Compound  Symmetry  Method  Remark  Calculated minimum vertical band gap [eV]  experiment
cubic perovskite barium zirconium oxide  -  revPBE  -  3.431  smallest direct gap 4.86 eV (cubic perovskite, UV-visible transmittance)
BiSbSe3  Cm, no. 8  HSE06 hybrid DFT  doubtful: the step to a band edge, which was taken from another method's bands, may not hold here  0.549  -